{"compound": "Li2TlAsS4", "space_group": "I-42m", "system": "biaxial ε∥ = +1.5%, (100) plane", "method": "r²SCAN", "remark": "doubtful: two programs disagree under PBEsol", "electron band mass [m₀]": 0.89}
{"compound": "MgMoF6", "space_group": "P-31c", "method": "CHGNet 0.3.0 (machine-learned potential)", "cell volume per atom [A^3/atom]": 13.9}
{"compound": "BaAgSn6", "space_group": "P4/mmm", "method": "WC", "ΔHf [eV/atom]": -0.24}
{"compound": "V2W2Mo3", "space_group": "C2/m", "system": "biaxial ε∥ = -1.5%, (001) plane", "method": "PET-OMAD-S (machine-learned potential)", "cell volume per atom [A^3/atom]": 14.5}
{"compound": "PbBi2O6", "space_group": "P-31m", "method": "WC", "remark": "doubtful: it includes the strain energy of another functional's geometry", "ΔHf [eV/atom]": -0.84}
{"compound": "zircon scandium orthovanadate", "method": "M06-SX", "theoretical direct gap Eg,dir [eV]": 4.877, "experiment": "optical gap 3.49 eV (77 K, lowest band of the luminescence excitation spectrum)"}
{"compound": "Rb2K2CdBi2", "space_group": "R-3m", "method": "SCAN", "electron band mass [m₀]": 0.19}
{"compound": "Zr3Sn", "space_group": "P63/mmc", "method": "r²SCAN", "electronic DOS in a window of about ±0.2 eV centered on the Fermi energy [states/eV per atom]": 0.808}